rev-vdW-DF2 run on B2NP (space group P-6m2) finished: C33 = 34.50 GPa, C44 = 10.58 GPa
optB88-vdW run on BiGe2SbTe5 (space group R3m) finished: volume per atom = 33.5 Å³/atom
GFN1-xTB (tight binding) run on ordered W0.25Mo0.75Se2 (space group P-6m2) (remark: doubtful: it relaxed to a cell whose proportions differ from the given one's by over 8%) finished: hole eff. mass (directional harmonic avg.) = 0.814 m0
GGA-PBE run on CaCd2Sb2 (space group P-3m1) finished: mass per unit volume = 5.709 g/cc, average distance from each atom to its closest neighbor = 2.985 Å, a-axis lattice constant = 4.727 Å, lattice constant c = 7.640 Å, average nearest-neighbor distance at the 7-coordinate Cd site = 3.130 Å [lab value: a = 4.649, c = 7.597 Å (diffraction)]
HSE06@PBE run on rock-salt boron nitride finished: calculated minimum direct band gap = 7.353 eV [lab value: BN (hexagonal (layered), P63/mmc): smallest direct gap 6.42 eV (film, 300 K, photocurrent excitation spectroscopy)]
SCAN run on SSeW (space group P-6m2), biaxially strained by -3% in the (0001) plane finished: calculated E_gap = 0.94 eV [lab value: SSeW (P3m1): optical gap 1.84 eV (film, 1 layer, photoluminescence band centre)]
PBE0@PBE run on yttrium tantalate (space group P21), applied [001]–[010] shear of +3.38% finished: calculated E_gap = 5.73 eV [lab value: unstrained YTaO4 (phase not stated): optical gap 5.0 eV (luminescence excitation spectrum)]
GGA-PBE run on calcite-type scandium borate (space group R-3c) finished: calculated E_gap = 4.17 eV